revPBE+D3 gives sodium triborate (NaB3O5) [P21/c, no. 14] an E_form of -2.3 eV/atom. In the lab, NaB3O5 (P21/c) shows a formation enthalpy of -2299.1 kJ/mol (monoclinic, 298 K).
HSE06+D3 predicts that As2O5 [P212121] has a cell parameter a of 4.621 Å, a b of 8.402 Å and a unit-cell parameter c of 8.631 Å. Experimentally, it has a = 4.626, b = 8.449, c = 8.646 Å (diffraction, on the paper's own axes).
BEEF-vdW gives C16 Zr2Ni [I4/mcm] a magnetic moment of 0.0 μB per atom.
r2SCAN+rVV10 predicts that CsCl-type caesium bromide has an ε∞ of 2.96. Experiment gives CsBr (Pm-3m) an electronic permittivity of 2.83.